Calculated properties

orthorhombic MoW2S9 (space group Cmmm, orthorhombic) by GGA-PBE => calculated band gap 0.00 eV
orthorhombic NbScSr2O6 (space group Amm2, orthorhombic), +1.5% biaxial strain parallel to (010) by revPBE => calculated band gap 1.80 eV
fluorite CdF2 (space group Fm-3m), on the lattice of CaF2 by GGA-PBEsol => calculated band gap 2.83 eV [experiment: unstrained CdF2 (Fm-3m): band gap = 8.0 eV (approximate value)]
hexagonal PtO2 (space group P6_3mc, hexagonal) by GGA-PBE => calculated band gap 1.32 eV [experiment: PtO2 (P-3m1): band gap = 1.8 eV (nanostructure, quoted from Jin et al.)]
orthorhombic Pb2SbPO6 (space group Pmm2, orthorhombic) by GGA-PBE => calculated band gap 0.76 eV
B2 ScAl (space group Pm-3m) by PW91 => calculated band gap 0.00 eV
hexagonal MoWS4 (space group P-6m2, hexagonal) by HSE06 => calculated band gap 1.35 eV [experiment: MoWS4 (alloy, P63/mmc): band gap = 1.4 eV (photoluminescence at ambient conditions)]
orthorhombic MoHfTi2Si4 (space group Pmm2, orthorhombic) by r2SCAN+rVV10 => calculated band gap 0.00 eV